First-principles data

Formula	Symmetry	Case	Theory	Remark	Result	measured
trigonal Pt<sub>2</sub>S<sub>6</sub>Ti	P-3m1	on the lattice of TiSn2S6	r2SCAN+rVV10	-	theoretical E<sub>g</sub> (direct) 0.692 eV	-
CuPt-ordered GaInSb<sub>2</sub>	-	-	PBE	-	ΔH<sub>f</sub> -0.12 eV/atom	-
beta-germanium monotelluride	-	-	SCAN	-	atomic volume 26.0 Å³ per atom	volume 27.27 Å³/atom (diffraction)
hexagonal Fe<sub>2</sub>SeTe	P-6m2	+1.5% uniaxial strain along [1-100]	PBEsol	-	lattice parameter along the a axis 3.918 Å; cell length c 4.923 Å; mass density 8.159 g/cm^3; mean nearest-neighbour (NN) spacing 2.453 Å; minimum first-shell distance around Te 2.589 Å; longest Te–X distance (X = first-shell neighbor) 2.600 Å	-
FeCuSi2	Pmn21	-	LDA	-	density of electronic states g(E) within roughly 0.2 eV on either side of the Fermi level 0.297 states/eV per atom; DOS spin polarization near E<sub>F</sub> 27.85 %; largest local magnetic moment (spin contribution) 1.013 μ_B	-
monoclinic indium metaphosphate	Cc	-1.5% biaxial strain in the (001) plane, other dimensions held	r2SCAN	-	mean nearest-neighbour (NN) spacing 1.552 Å; minimum first-shell distance around O 1.475 Å; longest O–X distance (X = first-shell neighbor) 1.592 Å	-
orthorhombic Ir<sub>2</sub>Mn<sub>5</sub>Zn	Amm2	-	MACE-MPA-0 (machine-learned potential)	-	ΔH<sub>f</sub> -0.11 eV/atom	-
rock-salt lead(II) selenide	-	-	GW (G₀W₀@PBE)	-	theoretical energy gap 0.58 eV	band gap 0.27 eV (halite)
tetragonal As<sub>2</sub>Fe<sub>2</sub>LiZn	P4mm	-	PBE	without LO-TO splitting	maximum zone-center phonon frequency (no LO-TO splitting) 397 cm⁻¹	-
rhombohedral Al<sub>2</sub>SeTe	R3m	-	PET-MAD-S 1.6+D3(BJ) (machine-learned potential)	-	elastic stiffness constant C<sub>44</sub> 8.60 GPa; Poisson's ratio (Hill) 0.232	-
cubic BiO<sub>6</sub>RuSr<sub>2</sub>	Fm-3m	-	r2SCAN	not the ground state	magnetization M 0.30 μ_B/atom	-
rhombohedral LAO	-	-	PBE	-	static dielectric constant κ 29.4	static permittivity 23.4 (single crystal, microwave)